Simulation summary

Crystal; Symmetry; System; Method; Remark; Result; expt.
Pb₇C₃Ge₄; R3m, No. 160; -; vdW-DF-C09; -; volume 27 Å³ per atom; -
NiPt₂Ru; P4/mmm, No. 123; -3.6% uniaxial strain along [110]; PET-OMAD-S (machine-learned potential); without LO-TO splitting; highest zone-center phonon 240 cm⁻¹; -
A15 PtMo₃; Pm3̄n, No. 223; -; SevenNet-l3i5 (machine-learned potential); -; volume 16 Å³ per atom; volume 15.50 Å³/atom (diffraction)
VAgS₂; C2/m, No. 12; -; MACE-MPA-0 (machine-learned potential); -; volume 17 Å³ per atom; -
1T-SnSe2; P-3m1; -; r2SCAN+rVV10; -; volume 26 Å³ per atom; volume 25.73 Å³/atom (diffraction)
cubic Cs3AlF6; Fm-3m; -; DFT (PBEsol); -; "lowest optical phonon at the zone centre (negative if imaginary) -46.48 cm⁻¹; mean electronic relative permittivity 2.333; long-wavelength refractive index (mean over directions) 1.527; birefringence (extraordinary less ordinary index) 0.000"; -
Sc₄CdZnSe₈; C2, No. 5; on the lattice of ZnCdIn4Se8; DFT (PBE); -; electron effective mass 1.40 electron masses; -
Pt₆ZrSi₆; P6/mmm, No. 191; at 10 GPa; SCAN; -; volume 14 Å³ per atom; -
SnHg₃Pt₂; R3m, No. 160; -; DFT (PBE); -; volume 23 Å³ per atom; -
NbTaNa₂O₆; P4/mmm, No. 123; -; RPBE; -; computed smallest direct gap 1.892 eV; -
TaBiPb₂O₆; Pmm2, No. 25; at 1.5 GPa; DFT (PBE); -; volume 17 Å³ per atom; -
C54 TiSi₂; -; +2% uniaxial strain along [001]; r2SCAN meta-GGA; -; density of states within about 0.2 eV of the Fermi level 0.353 states/eV per atom; -
AgPdK₂F₆; Fm3̄m, No. 225; -; DFT (PBEsol); -; "lattice constant a 8.575 Å; density 4.282 g/cm³; mean distance to the nearest neighbour 2.266 Å"; -
Ge₃C₂; Imm2, No. 44; at 16 GPa; GFN1-xTB (tight binding); -; density of states within about 0.2 eV of the Fermi level 0.103 states/eV per atom; -
IrO2; P42/mnm; -; DFT-LDA; -; "density of states within about 0.2 eV of the Fermi level 0.449 states/eV per atom; shear modulus (Hill average) 107.8 GPa; Young's modulus (Hill average) 291.7 GPa; elastic constant C11 362.6 GPa; elastic constant C12 314.4 GPa; elastic constant C13 241.4 GPa"; -
CuBiSCl2; Cmcm; -2% uniaxial strain along [100]; PBE+D3(BJ); -; electron effective mass 0.45 electron masses; -
HfBaO₂; R3m, No. 160; -; DFT (PBEsol); -; formation energy -2.4 eV per atom; -
VGe₂; Pnma, No. 62; -; DFT (PBE); -; "density 6.977 g/cm³; mean distance to the nearest neighbour 2.578 Å; lattice constant a 6.336 Å; lattice constant b 3.433 Å; lattice constant c 8.587 Å; mean distance from the V site to its 9 nearest neighbours 2.661 Å"; -
GeSi₆C₇; R3m, No. 160; -; DFT (PBE); doubtful: it includes the strain energy of another functional's geometry; formation energy -0.1 eV per atom; -
Ti₃Zr₂N₅; R3̄m, No. 166; -; PW91; -; density of states within about 0.2 eV of the Fermi level 0.412 states/eV per atom; -
BaNCSCl; P2₁/m, No. 11; +1.5% uniaxial strain along [010]; DFT (PBEsol); -; "energy relative to the unstrained cell 0.480 meV/atom; uniaxial stress, positive in tension 0.468 GPa"; -
Mg₃PSb; Pmm2, No. 25; -; DFT (PBEsol); doubtful: the gap is so narrow that the bands may be inverted; electron effective mass 0.29 electron masses; -
Heusler FeCo2In; Fm-3m; at 3 GPa; r2SCAN meta-GGA; doubtful; "density of states within about 0.2 eV of the Fermi level 0.483 states/eV per atom; spin polarisation near the Fermi level -30.93 %"; -
BiAuSe₂; P3m1, No. 156; -; PBEsol+D3(BJ); doubtful: it includes the strain energy of another functional's geometry; formation energy 0.1 eV per atom; -